Q: What does HISS give for titanium nickel germanide (TiNiGe) (Pnma) ((001) biaxial strain, ε$_{∥}$ = +1.5%, ε$_{⊥}$ = 0)?
A: The calculated band gap is 0.0 eV.

As measured, MoTe2 (P63/mmc) has a smallest direct gap of 1.06 eV (roughly, as the A exciton's energy, at an unstated temperature, by spectroscopic ellipsometry, on exfoliated multilayer flakes).
Task: estimate the RS-DDH result for 2H-MoTe$_{2}$ (P6$_{3}$/mmc).
Answer: calculated smallest direct gap 1.280 eV

Task: estimate the PBEsol result for Ca$_{2}$CdRbCsO$_{4}$ (Cm).
Answer: lowest optical phonon at the zone centre (negative if imaginary) -58.72 cm⁻¹, mean electronic relative permittivity 3.847 and long-wavelength refractive index (mean over directions) 1.961

Task: estimate the PBEsol result for ordered Mg$_{0.25}$Zn$_{0.75}$S$_{0.5}$Se$_{0.5}$ (Pm).
Answer: highest zone-centre vibration of the computed cell 366.3 cm⁻¹

Q: What does HSE06 give for intermetallic TaMo$_{6}$ (R-3m) (remark: without LO-TO splitting)?
A: The highest zone-center phonon is 244 cm-1.

Task: estimate the HSE06 result for intermetallic Ir$_{6}$Cd$_{3}$Al$_{2}$Ga (Cmmm).
Answer: volume 15 Å³/atom

Q: What does HSE06 give for intermetallic MgZrZn (P4/nmm) ((001) biaxial strain, ε$_{∥}$ = +3.6%, ε$_{⊥}$ = 0)?
A: The calculated band gap is 0.0 eV.

Q: What does rSCAN give for V$_{2}$WSiC$_{4}$ (P3m1) (remark: doubtful: it includes the strain energy of another functional's geometry)?
A: The formation energy is 0.1 eV/atom.